## AuPt2Ca6 (space group P-31m, no. 162)
r²SCAN results
volume: 32.5 Å³ per atom

## Al2Cu3Pt2 (space group R3m, no. 160)
PBEsol results
volume: 13.5 Å³ per atom

## NbVO4 (space group I-4m2, no. 119)
r²SCAN results
remark: doubtful: the average over energy may be far from the value at the Fermi level itself, and can even change the other way
density of states within about 0.4 eV of the Fermi level: 0.380 states/eV per atom

## Ag2GeS3 (space group Imm2, no. 44)
HSE06 results
volume: 22.5 Å³ per atom
observed: Ag2GeS3 (Cmc21): volume 22.06 Å³/atom (diffraction)

## Al6Fe (space group Cmcm, no. 63), Sn_Fe, x_Sn = 16.7%
HSE06 results
density of states within about 0.4 eV of the Fermi level: 0.324 states/eV per atom

## Sr4Au2O (space group I4/mmm)
PBEsol results
volume: 27.8 Å³ per atom

## mu-phase Ni7Ta6, (10-11) face, 12.3-Å-thick slab
HSE06 results
calculated band gap: 0.00 eV

## Nb3B2 (space group P4/mbm, no. 127), Br_B, 1/12 substitution
TM results
remark: doubtful: it includes the strain energy of another functional's geometry
substitution energy: 4.08 eV

## HgZn3Ba8O12 (space group P1, no. 1)
r²SCAN results
mean electron mass: 0.68 electron masses

## Ga3AlAs4 (space group Pmm2)
PBEsol results
calculated widest gap near the Fermi level: 0.727 eV
calculated gap between filled and empty levels: 0.727 eV
observed: Ga0.75Al0.25As (alloy, F-43m): band gap 1.81 eV (film, 300 K, direct, reflectivity)

## PrAgPb (space group P63mc)
PBEsol results
remark: not the ground state
energy of formation: -0.40 eV per atom

## Ni3Fr2Te4 (space group Fmmm, no. 69)
HSE06 results
calculated band gap: 1.46 eV

## RuBa2LiO6 (space group Fm-3m, no. 225), (110) face, 5.6-Å-thick slab
PBEsol results
net moment: 0.10 μB per atom

## Sn4Pb2S3Se3 (space group P3m1, no. 156), S_Sn^{0} (site 4 of 4), relative to the pure elements, supercell of 36 atoms
r²SCAN results
remark: doubtful: it includes the strain energy of another functional's geometry
defect formation energy: 1.45 eV

## Zr4Mg3 (space group P63/m, no. 176), (0001) face, 5.0-Å-thick slab
r²SCAN+rVV10 results
work function: 3.88 eV

## AuZr2B2 (space group Cmmm, no. 65), Hf_Zr, 1/12 substitution
r²SCAN results
lattice constant a: 3.137 Å
lattice constant b: 13.35 Å
lattice constant c: 3.401 Å
mean distance from the doped site to its 6 nearest neighbours: 2.492 Å
change in volume per atom: -0.333 %